First-principles data

* Hg3S2Se in Imm2: r2SCAN+D3(BJ) lowest optical phonon at the zone centre (negative if imaginary) 16.99 cm⁻¹
* Al3PAs2 in Imm2: PBEsol longest distance from P to its first shell of neighbours 2.390 Å
* YLaN2 in P4/mmm: revPBE (remark: doubtful: it includes the strain energy of another functional's geometry) energy of formation -1.28 eV/atom
* YTaO4 in P-4m2: PBE density 7.910 g/cm³, mean distance to the nearest neighbour 2.105 Å, lattice constant a 3.592 Å, lattice constant c 5.433 Å, mean distance from the Y site to its 4 nearest neighbours 2.183 Å; vs lab value: YTaO4 (phase not stated): density = 7.5 g/cm³ (Nb-activated phosphor)
* B2 AuZn in Pm-3m, -1.2% biaxial strain in the (001) plane: PBEsol volume 15.3 Å³/atom; vs lab value: unstrained AuZn (Pm-3m): volume = 15.58 Å³/atom (diffraction)
* ScBiMn2O6 in R3: PET-OMat-S (machine-learned potential) elastic constant C44 59.65 GPa, Poisson's ratio (Hill average) 0.299, longitudinal speed of sound in a polycrystal 5.701 km/s, transverse speed of sound in a polycrystal 3.051 km/s, elastic Debye temperature 440.6 K
* Ba2TiSnO6 in P4mm, -2% biaxial strain in the (001) plane: PET-OMAD-S (machine-learned potential) energy relative to the unstrained cell 10.76 meV/atom, mean in-plane stress, positive in tension -6.622 GPa
* Pt4SiGe3 in Pm, +3% (100) biaxial strain: optB88-vdW volume 17.4 Å³/atom
* Hf4Ti2C3N3 in Pm: PET-OMAD-S (machine-learned potential) (remark: without LO-TO splitting) top optical phonon 705 cm-1
* MoTaTe4 in P-6m2: LDA+SOC theoretical band gap 0.00 eV
* GaS in Fm-3m: r2SCAN+D4 volume 17.5 Å³/atom; vs lab value: GaS (P63/mmc): volume = 21.57 Å³/atom (diffraction)
* HgSiNP in P3m1, uniaxial [11-20] strain of +0.75%: rSCAN theoretical smallest direct gap 0.343 eV
* Pb2MgSeTe2 in P3m1, at 3 GPa: PET-OMAD-S (machine-learned potential) bulk modulus 59 GPa
* RuTiCN in P63mc, P = 6 GPa: r2SCAN density of states within about 0.2 eV of the Fermi level 0.417 states/eV per atom
* Mg2TiGeO6 in R3: PBE+U hole mass (harmonic mean over directions) 1.540 m_e
* Ga8P7As in R3, -1% (0001) biaxial strain: PBEsol lattice constant a 9.358 Å, lattice constant c 11.62 Å, density 4.800 g/cm³, mean distance to the nearest neighbour 2.331 Å, shortest distance from P to its first shell of neighbours 2.320 Å, longest distance from P to its first shell of neighbours 2.400 Å